| compound | space group | case | lab value | functional | remark | result |
|---|---|---|---|---|---|---|
| CrTiCN | R3m | -2% biaxial strain in the (0001) plane | - | WC | not the ground state | density of states within about 0.2 eV of the Fermi level 0.710 states/eV per atom; mean Fermi velocity 2.153 10⁵ m/s; spin polarisation near the Fermi level 41.37 %; largest spin moment on one atom 0.879 μB |
| ScTa | No. 164 | on the lattice of TiTa | - | GGA-PBE | - | density of states within about 0.2 eV of the Fermi level 1.082 states/eV per atom; mean Fermi velocity 2.481 10⁵ m/s |
| AuNiAl$_4$ | No. 66 | - | - | PET-OMat-S (machine-learned potential) | - | lowest optical phonon at the zone centre (negative if imaginary) 52.86 cm⁻¹ |
| Cd2FeGe2O7 | P-421m | - | - | r²SCAN | - | largest spin moment on one atom 3.790 μB |
| SnVS2Se2 | - | sheet, on the lattice of SnHfS2Se2 | - | DFT-LDA | - | density of states within about 0.2 eV of the Fermi level 0.575 states/eV per atom; spin polarisation near the Fermi level 6.15 %; largest spin moment on one atom 0.266 μB |
| Ga$_2$SiTe | No. 156 | +1% biaxial strain in the (0001) plane | - | PET-OMat-S+D3(BJ) (machine-learned potential) | - | energy relative to the unstrained cell 1.966 meV/atom; mean in-plane stress, positive in tension 1.211 GPa |
| ReSSe | No. 160 | on the lattice of WSSe | - | PBE+D3(BJ) | - | mean distance to the nearest neighbour 2.439 Å; mean distance from the Re site to its 6 nearest neighbours 2.473 Å |
| ordered In$_{0.5}$Ga$_{0.5}$S$_{0.25}$Se$_{0.75}$ | No. 156 | -2% biaxial strain in the (0001) plane | - | r²SCAN+D3(BJ) | - | theoretical smallest direct gap 1.481 eV |
| YSc$_2$GaN$_4$ | No. 160 | R3m order with 30% unlike pairs | - | GGA-PBE | - | formation energy -1.32 eV per atom |
| ordered Sn$_{0.25}$Si$_{1.25}$Ge$_{0.5}$C | No. 156 | -1.5% biaxial strain in the (10-10) plane | - | PET-MAD-S 1.6 (machine-learned potential) | - | volume 14.0 Å³ per atom |
| PbSnSeTe | No. 160 | -3.6% biaxial strain in the (0001) plane, other dimensions held | - | TPSS | - | theoretical band gap 0.00 eV |
| IrNiGeSi | No. 26 | +3.6% uniaxial strain along [001], other dimensions held | - | MS2 | - | density of states within about 0.2 eV of the Fermi level 0.354 states/eV per atom |
| LaTaN$_2$O | No. 69 | +2% uniaxial strain along [010] | - | GGA-PBEsol | - | volume 13.1 Å³ per atom |
| wurtzite Si$_{0.5}$Ge$_{0.5}$ | - | - | - | DFT-LDA | - | volume 20.9 Å³ per atom |
| hexagonal La2O3 | P-3m1 | - | - | GGA-PBE | doubtful | hole mass (harmonic mean over directions) 2.086 m_e |
| tin(II) oxide | - | 2D slab, +1% uniaxial strain along a shortest lattice vector | - | GGA-PBEsol | - | ionization energy 5.50 eV |
| Sn$_4$Ge$_9$C$_3$ | No. 156 | - | - | GGA-PBEsol | - | density 5.768 g/cm³; mean distance to the nearest neighbour 2.244 Å; lattice constant a 3.864 Å; lattice constant c 25.93 Å; mean distance from the C site to its 4 nearest neighbours 2.234 Å |
| CoPtCu$_2$ | No. 99 | - | - | SCAN | - | density of states within about 0.2 eV of the Fermi level 0.520 states/eV per atom; mean Fermi velocity 4.374 10⁵ m/s; spin polarisation near the Fermi level -36.61 %; largest spin moment on one atom 1.984 μB |
| ordered PbHf$_{0.5}$Ti$_{0.5}$O$_3$ | No. 87 | -2.25% biaxial strain in the (001) plane | - | HSE | doubtful: the step to a band edge, which was taken from another method's bands, may not hold here | theoretical smallest direct gap 3.487 eV |
| ordered Cd$_{0.5}$Hg$_{0.5}$Se | No. 156 | - | - | HSE | - | theoretical band gap 0.20 eV |
| fluorite titanium(IV) oxide | - | - | TiO2 (anatase, I41/amd): smallest direct gap = 3.98 eV (experiment quoted from earlier work) | DFT-LDA | - | theoretical smallest direct gap 1.752 eV |
| MoPtNiAl$_3$ | No. 38 | -1.2% uniaxial strain along [100] | - | r²SCAN | - | longest distance from Mo to its first shell of neighbours 2.963 Å; mean transverse strain 0.472 % |
| ZrS3 | P21/m | -2% biaxial strain in the (001) plane | - | r²SCAN+D3(BJ) | - | volume 20.2 Å³ per atom |
| Zr$_2$MoRh$_3$ | No. 166 | +1.5% biaxial strain in the (0001) plane | - | GGA-PBEsol | - | density of states within about 0.2 eV of the Fermi level 0.962 states/eV per atom |